First-principles data

crystal, symmetry, system, experimental value, functional, refractive index at 589 nm with excitons
Be3ZnSe4, P-43m, -, -, HSE06+BSE, 2.673
diamond (C), -, "uniaxially strained by +2.4% along [111], zero transverse strain", "unstrained C (diamond, Fd-3m): refractive index = 2.42 (average index)", HSE06+BSE, 2.529
trigonal ordered Mg0.5Cd0.5S, #156, -, -, HSE06+BSE, 2.513
monoclinic Al2BaO4, #5, -2.4% [001] uniaxial strain, unstrained Al2BaO4 (P63): refractive index = 1.683 (at 589 nm), HSE06+BSE, 1.795
BaMg2H6, P4/mmm, -, -, HSE06+BSE, 2.121
hexagonal ordered In1.5Al0.5O3, #187, -0.8% [11-20] uniaxial strain, -, G0W0+BSE, 1.984
GaAlN2, R3m, -, -, HSE06+BSE, 2.329
LuScO2S, P4mm, -, -, HSE06+BSE, 2.357
rhombohedral ordered Sr0.5Ca0.5Te, #166, -, -, HSE06+BSE, 2.838
rhombohedral AlLaO3, -, +2% [11-20] uniaxial strain, "unstrained AlLaO3 (R-3c): refractive index = 2 (at 1240 nm, spectroscopic ellipsometry)", HSE06+BSE, 2.161
trigonal AlYO3, #156, "-3% equibiaxial strain in (0001), other strain components zero", unstrained AlYO3 (Pnma): refractive index = 1.97 (mean index), HSE06+BSE, 2.011
thortveitite-type In2Ge2O7, C2/m, -, -, HSE06+BSE, 1.993